DFT results

With PBEsol, we obtain for BaCaRu2O6 in P4/mmm (at 10 GPa) a net moment of 0.32 μB/atom.
With PET-OMat-S (machine-learned potential), we obtain for Al2YLaO6 in #121 (ε = +1.6% along [100], all other strain components zero) an energy relative to the unstrained cell of 2.740 meV/atom and a uniaxial stress, positive in tension of 4.982 GPa.
With PBEsol, we obtain for Mo2W in #164 ((0001) plane strained biaxially by +1%) a lowest optical phonon at the zone centre (negative if imaginary) of 172.0 cm⁻¹.
Calculations on BSb in P63mc with PBE yield a calculated band gap of 0.82 eV.
With PBE, we obtain for MoWO6 in #25 (remark: doubtful: the gap is so narrow that the bands may be inverted) a hole mass (harmonic mean over directions) of 1.677 m_e.
Calculations on NbTaC2 in #187 (lattice parameters set to TaNbN2 values) with PBEsol yield a mean distance to the nearest neighbour of 2.216 Å and a mean distance from the C site to its 6 nearest neighbours of 2.217 Å.
Calculations on Ti2BiLaO6 in #123 with PBE yield a density of 7.137 g/cm³, a mean distance to the nearest neighbour of 2.140 Å, a lattice constant a of 3.952 Å, a lattice constant c of 8.039 Å and a mean distance from the Ti site to its 6 nearest neighbours of 1.990 Å.
With LDA, we obtain for a sheet of As (-2% biaxial strain in its plane) a work function of 4.23 eV.
With PBEsol, we obtain for orthorhombic SnWO4 ((010) plane strained biaxially by -1.2%) a volume of 13.4 Å³/atom. Experiment gives unstrained SnWO4 (Pnna) a volume of 13.65 Å³/atom (diffraction).
With HSE06, we obtain for a freestanding sheet of GeSe (germanium selenide) (isotropic in-plane strain of +1.5%) a calculated smallest direct gap of 1.411 eV.
With PET-OMat-S (machine-learned potential), we obtain for HfZr2N3 in P-3m1 a lowest optical phonon at the zone centre (negative if imaginary) of 67.80 cm⁻¹.
With PBEsol, we obtain for Ga2InN3 in #36 a lattice constant a of 3.280 Å, a lattice constant b of 17.18 Å, a lattice constant c of 5.364 Å, a density of 6.510 g/cm³, a mean distance to the nearest neighbour of 1.975 Å and a shortest distance from Ga to its first shell of neighbours of 1.931 Å.
Calculations on a freestanding sheet of InAuSe2 with PBE yield a lattice constant a of 4.358 Å, a mean distance to the nearest neighbour of 2.601 Å and a height between the outermost atoms of 3.730 Å.
Calculations on AgCo2Li3O6 in #12 with SevenNet-0 (machine-learned potential) yield a lowest optical phonon at the zone centre (negative if imaginary) of 53.94 cm⁻¹.
Calculations on B2 MnPt in Pm-3m with PBEsol (remark: not the ground state) yield a largest spin moment on one atom of 3.798 μB. In experiments on MnPt (P4/mmm), the ordered moment is 4.3 μB (powder, for Mn, 295 K, neutron diffraction).
Calculations on Cs2FBr in #166 (lattice parameters set to Cs2FCl values) with PBE yield a calculated band gap of 4.54 eV.